DFT results

[PBEsol] α-silicon nitride (space group P31c, trigonal), -3.6% biaxial strain in the (0001) plane, other dimensions held: calculated min. direct gap = 5.046 eV [experimental value: unstrained Si3N4 (P31c): optical gap 5.6 eV (powder, diffuse reflectance edge)]
[rVV10] ordered Cd₀.₅Zn₀.₅SnO₂ (space group P4mm, tetragonal), at 2 GPa: calculated min. direct gap = 1.337 eV